How well do first-principles methods describe C11H10N2 (P-1)?

### Volume
| source | value | notes |
|---|---|---|
| measured | 9.81 Å³/atom | 150 K, diffraction |
| r²SCAN+rVV10 | 9.24 Å³/atom | calculated |